Computed values

monoclinic RhSi (P21/c) / r²SCAN / energy of formation: -0.8 eV/atom; vs expt.: RhSi (P213): formation enthalpy = -122.17 kJ/mol
(N2)(S8)2(AsNS2Cl2)(S2Cl2) (P1) / r²SCAN+D4 / density: 1.94 g/cm³ / energy above competing phases: 102 meV/atom
tetragonal ThPb (I4/mcm) / the learned potential PET-MAD, at its own relaxed structure and not DFT's / volume in a learned potential, at its own relaxed structure: 30.63 Å³ per atom / formation energy in a learned potential, at its own relaxed structures: -0.337 eV per atom / energy above rivals in a learned potential, at its own relaxed structures: 183 meV per atom; vs expt.: ThPb (I41/amd): volume = 29.15 Å³/atom (diffraction)
GdCrNbN4 (Amm2) / r²SCAN / net moment: 0.7 μB/atom
cubic BaMnF3 (Pm-3m) / r²SCAN+U / largest atomic moment: 4.33 μB / magnetisation: 0.00 T / size of the spin polarisation at Fermi level: 0.0 % / lead of parallel spins over the best other order: -64 meV per magnetic atom
monoclinic Sr2PbTeO6 (C2/m) / r²SCAN / net moment: 0.0 μB/atom
NaAlS2 (I4/mcm) / r²SCAN+rVV10 / density: 2.42 g/cm³ / energy above competing phases: 31 meV/atom / cohesive energy: 4.14 eV/atom
orthorhombic BaCuFeS3 (C2221), transition: Néel / r²SCAN fit to orders, mean field / mean-field Néel temperature by the fit to orders: 1032 K